Simulation summary

| Crystal | Space group | System | Theory | Result | experiment |
|---|---|---|---|---|---|
| Hf2Hg | I4/mmm | (001) surface | r2SCAN+rVV10 | surface energy γ 1.77 J/m2 | - |
| VOF3 | Cc | compare: structure | RPBE | V_0 (RPBE) 25.81 A^3/atom; RPBE formation energy -2.676 eV/atom | VOF3 (P21/c): volume = 13.02 Å³/atom (183 K, diffraction) |
| PbTaF9 | C2/c | - | G0W0@r2SCAN | theoretical E_g^QP (G₀W₀) 4.17 eV | - |
| Cu6ZnAl | Fm-3m | - | DFT-r2SCAN | ΔE_f -0.14 eV/atom | - |
| Na-doped CuGaSe2 (10^18 cm⁻³) grown at 575 °C with an anion share of 0.9 and a Cu share of 0.2 | - | - | VASP (PBEsol with hybrid band edges) | log10 of the p-type carrier density in 1/cm³ 17.01; acceptor binding energy 0.0408 eV; log10 of the compensating charge density in e/cm³ 20.51; dopant chemical potential relative to saturation -0.215 eV | - |
| HgNbO3 | P-1 | - | DFT-HSE06 | theoretical minimum direct band gap 3.61 eV | - |
| CsCl-type YTl | Pm-3m | - | DFT-PBE | atomic volume 27.5 A^3/atom | volume = 26.39 Å³/atom (diffraction) |
| LiLu2CCl2 | P-3m1 | face: (0 0 1) | DFT-r2SCAN | Wulff-averaged surface energy 0.61 J/m2; relative area of the most exposed facet family in the Wulff construction 53 %; flatness of the Wulff construction 1.84; Wulff shape elongation 1; ΔE_f (5 nm particle) -1.450 eV/atom | - |
| Ti2ZnN MAX phase | - | - | r2SCAN, with faces that a learned potential relaxed and DFT didn't | formation energy of a 5 nm nanoparticle from MLIP-relaxed slabs (no DFT relaxation) -0.906 eV/atom | - |
| KLi2Bi | Fm-3m | - | HSE06+D3 | theoretical bandgap energy 1.81 eV | - |
| HgInGaS4 | I-4 | - | r2SCAN+rVV10 | net spin moment 0.00 μ_B/atom | - |
| LiCuSe | P4/nmm | - | DFT-HSE06 | theoretical bandgap energy 2.02 eV | - |